First-principles data

Y₂Ni₂O₅ (I4/mmm) / r2SCAN+U / calculated energy band gap: 1.9 eV
RbN₂ (Immm) / DFT (r2SCAN) / crystallographic density Dx: 2.72 g/cc / atomisation energy per atom: 3.61 eV/atom
Li₂BeGeO₄ (Pc) / AFQMC on cohesion (against r2SCAN+rVV10) / AFQMC correction to the cohesive energy: -0.07 eV/atom
NbV₂Ga (110) (Fm3̄m) / DFT (r2SCAN) / workfunction: 4.4 eV
Bi₂MnHfS₆ (C2/m) / r2SCAN+rVV10 / calculated smallest direct band-gap energy Eg,dir: 1.21 eV
CrS (P2₁/c) / hybrid DFT (HSE06) / calculated smallest direct band-gap energy Eg,dir: 2.09 eV
KAl₂Bi (Cmcm), NM calculation / DFT (r2SCAN) / formation enthalpy: -0.1 eV/atom
RhTe2 (C2/m) / a learned potential, on a structure that the potential relaxed and DFT didn't / equilibrium volume V0 from ML force field relaxation only (no DFT relaxation): 23.26 Å3/atom / MLIP formation energy (MLIP-relaxed structure, no DFT relaxation): -0.475 eV/atom / MLIP energy above competing phases (MLIP-relaxed structure, no DFT relaxation): -32 meV/atom; vs measured: RhTe2 (Pa-3): volume 22.27 Å³/atom (diffraction)